| crystal | space group | case | experimental value | functional | result |
|---|---|---|---|---|---|
| CaP₂ | I4₁22, tetragonal | - | - | r²SCAN | calculated band-gap energy 0.50 eV |
| Ag₂GeTe₃ | Imm2, orthorhombic | - | - | r²SCAN+rVV10 | net spin moment 0.00 μ_B/atom |
| Ti2GaN | P63/mmc | - | density 5.73 g/cm³ (hexagonal, calculated from lattice parameters) | r²SCAN | calculated density 5.78 g/cm3; formation energy with respect to competing phases -41 meV atom⁻¹; cohesive energy per atom 5.57 eV per atom; D(EF) 0.41 per eV per atom |
| stannite Cu₂ZnGeS₄ | - | - | band gap 2.25 eV (stannite, 300 K, direct) | HSE06 | calculated smallest valence-to-conduction band separation at the same k-point 1.67 eV |
| Cu₃In₂GaSe₆ | C2, monoclinic | - | - | r²SCAN+rVV10 | mean atomic volume 23.3 Å3/atom |
| Li₄Nb₂O₅ | Cmmm, orthorhombic | (010) face | - | r²SCAN | specific surface energy 0.86 J/m^2 |
| Mo3Cr | Fm-3m | - | - | r²SCAN | net spin moment 0.08 μ_B/atom |
| Ti₂MoIr | Fm3̄m, cubic | - | - | r²SCAN | rms Fermi velocity 4.16 10⁵ m/s; a-axis plasma frequency 5.64 eV; ωp (E ∥ b) 5.64 eV; plasma energy along the c direction 5.64 eV |
| inverse spinel Zn₂SnO₄ | Imma, orthorhombic | - | - | r²SCANh | E_f -1.73 eV per atom |
| Ti₂Si | I4/mcm, tetragonal | - | - | PBEsol | mean atomic volume 15.1 Å3/atom |
| NbV₂B₆ | P6/mmm, hexagonal | - | - | r²SCAN | mean atomic volume 8.2 Å3/atom |
| Y₄NiMnCr₂O₁₂ | P1̄, triclinic | - | - | r²SCAN | calculated density 5.85 g/cm3; formation energy with respect to competing phases 7 meV atom⁻¹; cohesive energy per atom 6.30 eV per atom |
| GdRhTe | F4̄3m, cubic | - | - | r²SCAN | compression modulus 103 GPa |
| C14 Laves phase NbFe₂ | P6₃/mmc, hexagonal | - | - | r²SCAN+DMFT at 600 K with a fixed double counting, paramagnetic, with an assumed rate for phonons | electrical resistivity at 600 K from dynamical mean-field theory 74 μΩ-cm |
| n = 2 Ruddlesden–Popper Sr₃Ti₂O₇ | - | - | - | G0W0@r²SCAN | electron Fermi-surface complexity factor from one-shot GW 3.3; electron effective mass m* from single-shot GW along the axis of smallest mass 0.45 m_0; assured electron Fermi-surface complexity factor Nv*K* at the G₀W₀ level 3.3; assured G0W0 electron DOS effective mass 1.47 m_0 |
| La₃Mg₇Ir₄ | C2/m, monoclinic | (401̄) face | - | r²SCAN | specific surface energy 1.00 J/m^2 |
| TiSb₂ | I4/mcm, tetragonal | - | - | r²SCAN | E_f -0.42 eV per atom |
| Tl₃GaF₆ | Fm3̄m, cubic | - | - | HSE06 | calculated smallest valence-to-conduction band separation at the same k-point 4.13 eV |
| CdTl | P4/nmm, tetragonal | - | - | r²SCAN+rVV10 | calculated density 10.34 g/cm3; formation energy with respect to competing phases 36 meV atom⁻¹; cohesive energy per atom 1.79 eV per atom; D(EF) 0.42 per eV per atom |
| ZnGa2O4 | Fd-3m | temperature: 300 | thermal conductivity 19.46 W/(m K) (polycrystal, 295 K), thermal conductivity 22.9 W/(m K) (single crystal, 295 K, 2-omega method) | Boltzmann equation in PET-OMat, on a structure that the potential relaxed and DFT didn't | κC/(κP + κC) at 300 K (phonon BTE, ML potential) 3.87 %; τ_4ph⁻¹/τ_tot⁻¹ for heat-carrying phonons at T = 300 K (machine-learned potential, Boltzmann equation) 3.8 %; MLIP-BTE mean free path Λ50 at 50% thermal conductivity accumulation at 300 K 107.4 nm; κ_lat (a axis, 300 K, MLIP-BTE) 18.51 W/m-K; κL along b at 300 K (BTE, MLIP) 18.51 W/m-K; lattice thermal conductivity along the c axis at 300 K (BTE, MLIP) 18.51 W/m-K |
| Y7Rh3 | P63mc | - | - | r²SCAN | compression modulus 62 GPa |
| Fe2Ni9Sb | P-3m1 | (02-21) surface | - | r²SCAN | E_vac − EF 4.88 eV |
| LiMnTiO4 | P4322 | - | - | HSE06 | calculated band-gap energy 3.10 eV |
| CdAlBiTe | Pmn2₁, orthorhombic | - | - | r²SCAN | E_f -0.29 eV per atom |